Q: What does r2SCAN+U give for pyroxmangite (MnSiO3) (P-1)?
A: The mass density is 3.75 g/cm^3 and the formation energy with respect to competing phases is -5 meV per atom.
When MnSiO3 (rhodonite, triclinic, P-1) is measured, the density is 3.72 g/cm³.

Task: estimate the DFT-r2SCAN result for AgGaO2 (P-4m2, no. 115).
Answer: E_form -1.31 eV atom⁻¹

Q: What does DFT-r2SCAN give for the (21-31) face of PdGa5Al3O14 (R3, no. 146) (remark: may be polar)?
A: The surface formation energy is 1.48 J m⁻².

Q: What does r2SCAN+rVV10 give for Rb2Ba3Ag18 (R-3m)?
A: The magnetization M is 0.00 Bohr magnetons per atom.

Q: What does DFT-r2SCAN give for TiSi2 (I4/mmm, no. 139)?
A: The E_form is -0.32 eV atom⁻¹.
When TiSi2 (Fddd) is measured, the formation enthalpy is -170 kJ/mol (give or take 0.029, by high-temperature calorimetry).

Task: estimate the DFT-r2SCAN result for the (210) face of WIrAl (F-43m, no. 216).
Answer: work function 4.53 eV

Task: estimate the DFT-r2SCAN result for CaSn2Te3 (I4/mmm, no. 139).
Answer: mean atomic volume 32.6 Å^3/atom

Task: estimate the DFT-r2SCAN result for the (021) face of Ta5CN4 (Amm2, no. 38).
Answer: surface formation energy 3.10 J m⁻²

Q: What does r2SCAN+rVV10 give for Ba9(AsO5)(AsO4)5 (P1, no. 1)?
A: The E_form is -2.49 eV atom⁻¹.

Q: What does r2SCAN+rVV10 give for the (10-2) surface of (H3O)UO2(HSeO3)(SeO4) (P21/c)?
A: The electron affinity χ from a semilocal functional is 5.03 eV and the depth of the valence band maximum below the vacuum level in semilocal DFT is 7.84 eV.

Task: estimate the DFT-r2SCAN result for SnB4O7 (P2/c, no. 13).
Answer: mean atomic volume 10.8 Å^3/atom

Q: What does DFT-r2SCAN give for the (110) surface of Ni2Pt7Zn7Ga2 (Cmmm) (no spin)?
A: The surface formation energy is 1.70 J m⁻².